Simulation summary

According to PBE, a neutral Sb vacancy in a sheet of AsSbSTe2 (under +1.6% of biaxial strain in its plane, 35-atom cell) (remark: doubtful) has an electron work function of 5.78 eV. At the PBE level, the (0001) surface of rhombohedral Sb (R-3m) (14.7 Å film) shows a DOS within ~0.2 eV of EF of 0.119 states/eV per atom. According to PBEsol, NaInS2 (R-3m) (remark: doubtful) has a me* of 0.40 mₑ. According to PBEsol, GeO2 (P43212) has an atomic volume of 14.7 Å³/atom. Experiment gives GeO2 (P42/mnm) a volume of 9.20 Å³/atom (diffraction). At the PBEsol level, a neutral P vacancy (next to 1 Ga and 3 In) in InGa2P3 (P63mc) (36-atom cell, from the pure elements) shows an E_f of 2.00 eV. According to PBE, a neutral vacancy on the gallium sublattice in a sheet of GaS (36 atoms per supercell) has a distance between the outermost atomic planes of 4.704 Å, a mean radial displacement of the defect's first coordination shell (positive outward) of 0.117 Å and a maximum atomic displacement in the host lattice of 0.797 Å. According to MACE-MPA-0 (machine-learned potential), the (1 1 0) surface of FeCo2Pt3 (P4/mmm) (3.8 Å thick film) has an E_surf of 2.02 J m⁻². According to PBEsol, neutral antisite zinc on the cadmium sublattice (site 3 of 3) in ordered Cd0.5Zn0.5S (P3m1) (pure-element reservoirs, 36-atom supercell) has an E_f of -0.49 eV. According to PBE+D3(BJ), a 2D sheet of Bi2Sb4Te9 (C2/m) (1 ML) has a heat of formation of -0.07 eV atom⁻¹. According to PBEsol+D3, CsKAgBiI4Br2 (I-4m2) (remark: doubtful: it includes the strain energy of another functional's geometry) has a mixing energy relative to CsKAgBiBr6 and CsKAgBiI6 in the F-43m structure of 7.890 meV per atom. According to r2SCAN, the (0 0 1) surface of LiNiO2 (I41/amd) (4.2 Å thick film) has an electron work function of 5.49 eV. According to PBEsol, the (10-10) surface of wurtzite ZnS (P63mc) (6.7 Å film) has an ionisation energy of 6.06 eV. In the lab, ZnS (phase not stated) shows an ionisation energy of 7.5 eV. According to r2SCAN, a neutral vacancy on the germanium sublattice (site 1 of 5) in ordered Si0.5Ge2.5N4 (Pm) (28 atoms per supercell) has a mean radial displacement of the defect's first coordination shell (positive outward) of 0.004 Å and a maximum atomic displacement in the host lattice of 0.298 Å. At the PBE level, the (11-20) surface of Li4CdP2 (R-3m) (10.9 Å thick film) shows a conduction band minimum below the vacuum level of 3.38 eV. According to PBEsol, the (0 1 0) surface of ordered TaW0.5Mo0.5N2 (Cm) (4.6 Å thick film) has a DOS within ~0.2 eV of EF of 0.368 states/eV per atom. At the vdW-DF-C09 level, the (1 0 0) surface of NiSi (Pmmn) (5.9 Å thick film) shows an electron work function of 4.79 eV. Experiment gives NiSi (Pnma) a work function of 4.82 eV.